First-principles data

Within sX-LDA, triclinic Sc2Si4O11 (P-1, #2) is found to have a calculated smallest direct gap of 5.783 eV. Measurements on GeI2 (P-3m1) find a band gap of 2.59 eV (optical measurement). 1T-GeI2 was studied in r2SCAN+rVV10, where its calculated smallest direct gap equals 2.211 eV. cubic Na3NbSe4 (I-43m, #217) was studied in TPSSh, where its calculated smallest direct gap equals 1.911 eV. Within PBEsol, tetragonal K2MgGeSe4 (I-42m, #121) (+1.2% biaxial strain in the (110) plane) is found to have a calculated smallest direct gap of 1.859 eV. Within CAM-B3LYP+SOC, rhombohedral InAlO3 (R3c, #161) is found to have a calculated smallest direct gap of 7.299 eV. Within HSE06+D3, O1-NiO2 (+1.6% uniaxial strain along [1-100], other dimensions held) is found to have a calculated smallest direct gap of 2.740 eV, an energy relative to the unstrained cell of 3.096 meV/atom and a uniaxial stress, positive in tension of 6.067 GPa. Within TASK, rhombohedral Na2CaSnCl6 (R3, #146) is found to have a calculated smallest direct gap of 5.196 eV. Within r2SCAN+D3(BJ)-ATM, orthorhombic YAgSSe (Cmm2, #35) (+1.5% uniaxial strain along [010]) is found to have a calculated smallest direct gap of 1.276 eV.